First-principles data

Ho1 Ir1 in Pm-3m; LAK; heat of formation: -0.99 eV atom⁻¹; vs experiment: formation enthalpy = -161 kJ/mol, or -0.836 eV/atom (298 K, high temperature calorimetry)
inverse spinel magnesium indium sulfide in Imma; DFT-r2SCAN; heat of formation: -1.05 eV atom⁻¹
Os2Si3 in Pbcn; optB88-vdW; heat of formation: -0.34 eV atom⁻¹; vs experiment: formation enthalpy = -49.5 kcal/mol (298 K)
cubic copper nitride; optB88-vdW; heat of formation: 0.22 eV atom⁻¹; vs experiment: formation enthalpy = 17.78 kcal/mol, or 0.1928 eV/atom (298 K)
CsGdZnTe3 in Cmcm; vdW-DF3-opt2; heat of formation: -1.12 eV atom⁻¹
AuCu3-type YPt<sub>3</sub>; DFT-r2SCAN; heat of formation: -1.06 eV atom⁻¹; vs experiment: formation enthalpy = -347.6 kJ/mol (direct synthesis calorimetry)
Zr2InC MAX phase in P63/mmc; BEEF-vdW; heat of formation: -0.69 eV atom⁻¹
Bi1 O9 Sm1 W2 in Pnma; BEEF-vdW; heat of formation: -2.34 eV atom⁻¹